Calculated properties

PbMn2I6 [C2/m] / SevenNet-l3i5+D3(BJ) (machine-learned potential) / bulk elastic modulus 17 GPa
CaRuB [P4/nmm, tetragonal] / PET-OMat-S (machine-learned potential) / bulk elastic modulus 43 GPa
ordered Hf2.5Zr0.5Cu5 [I4mm, tetragonal] / MACE-MPA-0 (machine-learned potential) / bulk elastic modulus 121 GPa
ordered Cd0.5Hg0.5BeTe2 [I-42m, tetragonal] / PET-MAD-S 1.6 (machine-learned potential) / bulk elastic modulus 48 GPa
CaPtSi [P213, cubic] / r²SCAN / bulk elastic modulus 92 GPa
ordered InTa0.25Nb0.75O4 [C2, monoclinic] / MACE-MPA-0 (machine-learned potential) / bulk elastic modulus 148 GPa
SnGeCSi5 [P222, orthorhombic] / PET-OMAD-S (machine-learned potential) / bulk elastic modulus 93 GPa
ordered Mg0.5Cd0.25Hg0.25Te0.5Se0.5 [P1, triclinic] / PET-OMAD-S (machine-learned potential) / bulk elastic modulus 42 GPa
BaSnZnSb2 [Cmc21, orthorhombic] / MACE-MPA-0 (machine-learned potential) / bulk elastic modulus 33 GPa
KIrS2 [R-3m, rhombohedral] / MACE-MPA-0 (machine-learned potential) / bulk elastic modulus 66 GPa
Zr2Zn3 [Cmcm, orthorhombic] / PBEsol / bulk elastic modulus 110 GPa
LaVNiP2 [I-4m2, tetragonal] / PBEsol / bulk elastic modulus 108 GPa
MnCo2Al3 [P4/mmm, tetragonal] / PBEsol / bulk elastic modulus 175 GPa
Sc2NbVO8 [Amm2, orthorhombic] / MACE-MPA-0 (machine-learned potential) / bulk elastic modulus 76 GPa
ordered Mg2Si0.75Ge0.25O4 [Pm, monoclinic] / rigid-ion Morse (force field) / bulk elastic modulus 120 GPa
WPd7Pt [Imm2] / PET-OMAD-S (machine-learned potential) / bulk elastic modulus 219 GPa
Zn2HgS3 [Cmc21] / Stillinger-Weber (force field) / bulk elastic modulus 71 GPa
YLuW2N6 [C2/c, monoclinic] / SevenNet-l3i5 (machine-learned potential) / bulk elastic modulus 101 GPa
Sr2Au3Al6 [P-62m, hexagonal] / PBEsol / bulk elastic modulus 74 GPa
RbLiGeF6 [P312, trigonal] / PBEsol / bulk elastic modulus 28 GPa
In2ZrBr6 [R-3, rhombohedral] / rev-vdW-DF2 / bulk elastic modulus 15 GPa
AuCuIn4 [P4/mmm, tetragonal] / r²SCAN / bulk elastic modulus 72 GPa
Al3AsP2 [Cc] / GFN1-xTB (tight binding) / bulk elastic modulus 69 GPa
lithium niobate-type MgTiO3 / MACE-MPA-0+D3(BJ) (machine-learned potential) / bulk elastic modulus 163 GPa [observed: MgTiO3 (R-3): bulk modulus 161 GPa (single crystal, high-pressure single-crystal X-ray diffraction)]